Q: What does r2SCAN give for K<sub>3</sub>V<sub>3</sub>O<sub>8</sub> (P-3m1) (remark: without LO-TO splitting)?
A: The top zone-centre optical mode is 965 cm⁻¹.

Task: estimate the r2SCAN result for Y<sub>4</sub>CN (C2/m) (spin-orbit: if heavy).
Answer: ρ(300 K) for 8 nm × 8 nm wire (r2SCAN, SOC-corrected where applicable) 49.3 micro-ohm cm

Task: estimate the the Boltzmann equation for a metal (on r²SCAN's electron-phonon coupling, with PBEsol's spin-orbit correction) result for Zr<sub>6</sub>NiBi<sub>2</sub> (P-62m).
Answer: electronic mean free path ℓ at T = 300 K from r²SCAN, with any spin–orbit coupling correction included 3.4 nm, phonon contribution to the electrical resistivity at 300 K at the r2SCAN level, with any spin-orbit coupling (SOC) correction included 61.25 micro-ohm cm, ρ(300 K) for 8 nm × 8 nm wire (r2SCAN, SOC-corrected where applicable) 30.8 micro-ohm cm, Drude relaxation time at 300 K (r2SCAN, with any spin-orbit correction) 8.7 fs, maximum-to-minimum directional resistivity ratio 6.59 and lowest principal resistivity ρ<sub>min</sub> at 300 K (phonon scattering only) 26.61 micro-ohm cm

Task: estimate the r2SCAN result for HfTa<sub>2</sub>P (I-4).
Answer: mass density 13.91 g/cc, decomposition energy (negative if stable) 67 meV atom⁻¹, E<sub>coh</sub> per atom 7.15 eV/atom and D(E<sub>F</sub>) 0.59 per eV per atom

Task: estimate the r²SCAN+rVV10 result for wurtzite zinc(II) sulfide.
Answer: shear modulus 35 GPa and Young's modulus 91 GPa
Measurements on ZnS (P63mc) find a shear modulus of 33.3 GPa (single crystal) and a Young's modulus of 87.3 GPa (single crystal).

Task: estimate the r2SCAN result for Y<sub>2</sub>Al (Pnma).
Answer: bulk elastic modulus 57 GPa

Task: estimate the an optimally tuned hybrid (PBE-based) result for La<sub>2</sub>BeO<sub>4</sub> (Pnma).
Answer: tuned short-range Hartree–Fock exchange fraction 24.4 % and Wannier spread Ω of the orbital used for tuning 1.53 Å²

Q: What does r²SCAN, from the optical spectrum give for Nd<sub>2</sub>Cu<sub>2</sub>Hg (Cmmm)?
A: The free-carrier plasma frequency ω<sub>p</sub> is 4.16 eV.

Task: estimate the r²SCAN+rVV10 result for AgZnGaTe<sub>3</sub> (P-4).
Answer: atomic volume 29.4 Å^3/atom

Q: What does r2SCAN give for β-strontium carbodiimide (R-3m)?
A: The frequency of the highest optical mode at q = 0 neglecting LO–TO splitting is 2041 cm⁻¹, the frequency of the most intense Raman mode in the 700–1400 cm⁻¹ range is 1305 cm⁻¹, the Raman scattering efficiency of the strongest peak in the 700–1400 cm⁻¹ range is 116.3 10⁻⁹ per cm and steradian, the fraction of the full spectrum's integrated Raman intensity due to the strongest line from 700 to 1400 cm⁻¹ is 21 % and the total Raman dS/dΩ (non-LO modes, 700–1400 cm⁻¹) is 116.3 10⁻⁹ per cm and steradian.

Q: What does DD-r²SCANH with spin-orbit coupling give for MgHgTe2 (R3m)?
A: The calculated band-gap energy is 0.85 eV.

Q: What does HSE06 give for CuGaGeTe<sub>4</sub> (I-4)?
A: The calculated band-gap energy is 0.79 eV.

Q: What does DD-RSH-CAM with spin-orbit coupling give for Ca<sub>3</sub>UO<sub>6</sub> (tricalcium uranate) (R-3)?
A: The calculated lowest direct band-to-band transition energy minus band gap in DD-RSH-CAM is 0.00 eV.

Q: What does perturbation theory (r²SCAN) give for MgZnSi2As4 (I-4)?
A: The electronic relative permittivity ε<sub>el</sub> provided to AMSET is 9.9.

Task: estimate the Boltzmann equation in PET-MAD, on a structure that the potential relaxed and DFT didn't, with Ga's mass set to 49.4 result for GaPO<sub>4</sub> (gallium(III) phosphate) (Cmcm) (temperature: 300, mass of: Ga, mass: 49.4).
Answer: off-diagonal share of the phonon thermal conductivity at 300 K (BTE, machine-learned force field, mass of one atomic species changed) 4.24 %, 4ph share of the total scattering rate of heat-carrying phonons at 300 K (phonon BTE with an ML potential, mass substitution on one element) 8.9 %, phonon MFP at 50% κ<sub>L</sub> accumulation at 300 K from the MLIP-based BTE with the atomic mass of one element modified 25.4 nm, a-axis lattice thermal conductivity at 300 K (BTE, machine-learned potential, atomic mass of one element modified) 11.22 W/mK, lattice thermal conductivity along the b axis at 300 K from the Boltzmann transport equation using a machine-learning potential with the atomic mass of one element changed 9.09 W/mK and c-axis κ<sub>L</sub> at 300 K (MLIP, phonon BTE, one element's mass modified) 6.10 W/mK

Q: What does r²SCAN+rVV10 give for GeTe2 (I-42d)?
A: The atomic volume is 33.8 Å^3/atom.

Q: What does HSEsol give for Sr2MgP2 (Cmc21) (remark: without LO-TO splitting)?
A: The top zone-centre optical mode is 334 cm⁻¹.

Q: What does AMSET without the carriers' screening of phonons (r²SCAN's bands fitted to HSE06's, with spin-orbit coupling) give for α-BIBO (C2)?
A: The S (AMSET, n<sub>e</sub> = 10¹⁹ cm⁻³, T = 600 K) is -424 μV/K, the intrinsic electron–polar-phonon scattering rate at 600 K is 646.3 per ps and the fraction of electron scattering due to polar phonons in the pure crystal at 600 K is 70 %.

Task: estimate the r²SCAN+U result for GaCrO<sub>3</sub> (R-3).
Answer: mass density 5.81 g/cc and decomposition energy (negative if stable) 13 meV atom⁻¹

Q: What does r2SCAN give for YRu2Al10 (Cmcm)?
A: The shear modulus is 75 GPa and the Young's modulus is 188 GPa.

Task: estimate the r2SCAN result for GaHf3N2 (P63/mmc).
Answer: calculated band-gap energy 0.00 eV

Task: estimate the HSE06 result for Hf<sub>2</sub>InN (P6<sub>3</sub>/mmc).
Answer: mass density 12.03 g/cc and decomposition energy (negative if stable) -35 meV atom⁻¹

Q: What does r²SCAN+rVV10 give for the (103) surface of MgGa2PbAs4 (I-42m)?
A: The ionization energy is 4.96 eV.

Task: estimate the r2SCAN result for ZrNi2Zn3 (Imm2).
Answer: shear modulus 62 GPa and Young's modulus 164 GPa

Task: estimate the r2SCAN result for V3MoO6 (R3).
Answer: atomic volume 10.3 Å^3/atom

Task: estimate the r2SCAN result for La<sub>4</sub>Cu<sub>5</sub>Sb<sub>8</sub> (P4mm).
Answer: atomic volume 24.2 Å^3/atom

Q: What does r²SCAN+rVV10 give for LiSr<sub>3</sub>In (Cmcm)?
A: The ratio of the two largest principal plasma energies (smaller/larger) is 0.91, the solar absorptance of a flat surface is 43 %, the visible light transmission (VLT) at 10 nm film thickness is 53 %, the plasmonic FOM (−Re ε/Im ε) at 633 nm is 0.81, the reflectivity at 633 nm is 58 % and the reflectance contrast between polarisations at 633 nm is 2 points.

Task: estimate the r2SCAN result for Y<sub>4</sub>Ni<sub>3</sub>Al<sub>16</sub> (P4/mmm).
Answer: photon-energy span of the hyperbolic band 0.00 eV, metric chroma (C*) 2, L* 80, red–green coordinate a* -1, b* color value (+ yellow, − blue) -1 and lowest of the three principal plasma energies 2.06 eV

Task: estimate the HSE06+D3 result for As<sub>2</sub>Se<sub>3</sub> (arsenic(III) selenide) (P2<sub>1</sub>/c).
Answer: atomic volume 23.7 Å^3/atom
Measurements on As2Se3 (P21/c) find a volume of 25.93 Å³/atom (diffraction).

Q: What does the Bethe-Salpeter equation (on r²SCAN's bands) give for NaCl-type baria?
A: The E<sub>b</sub>^BSE (lowest singlet exciton) is 0.350 eV, the singlet–triplet exchange splitting of the lowest exciton is 18.6 meV, the f<sub>osc</sub> (first bright exciton, optimal polarization) is 1.4 per nm³, the first bright exciton's total oscillator strength is 1.38 per nm³, the energy of the first non-dark singlet exciton relative to the lowest singlet is 222 meV and the first bright exciton energy above S<sub>1</sub> is 222 meV.
When BaO (Fm-3m) is measured, the exciton binding energy is 56 meV.

Task: estimate the r2SCAN result for the (010) surface plane of ordered Sc<sub>3.5</sub>In<sub>1.5</sub>N (Cmmm).
Answer: specific surface energy 0.82 J/m2

Task: estimate the r2SCAN result for HfTiN (Cmmm).
Answer: shear modulus 114 GPa and Young's modulus 290 GPa